DFT results

Q: What does mBEEF give for Ni₂AuSn₂ [P3m1]?
A: The mean atomic volume is 17 Å3/atom.

Q: What does rev-vdW-DF2 give for MoNb5N6 [P-62m]?
A: The density of states within about 0.4 eV of the Fermi energy is 0.224 states/eV per atom.

Task: estimate the PBEsol result for CaAlSnH [P3m1].
Answer: CBM effective mass 0.21 m_e

Task: estimate the HSE06 result for CoPtF6 [R-3] (+0.8% biaxial strain in the (10-10) plane).
Answer: cell length c 13.74 Å, mass density 5.813 g cm⁻³, mean NN distance 1.948 Å, minimum distance from Co to its nearest neighbors 2.037 Å, longest Co–neighbour distance in the first coordination sphere 2.043 Å and lattice strain Δd/d0 of the (101̄0) planes -0.648 %
Measurements on unstrained CoPtF6 (LiSbF6 type, R-3) find a density of 6.09 g/cm³ (powder). Measurements on unstrained CoPtF6 (R-3) find a = 5, c = 13.81 Å.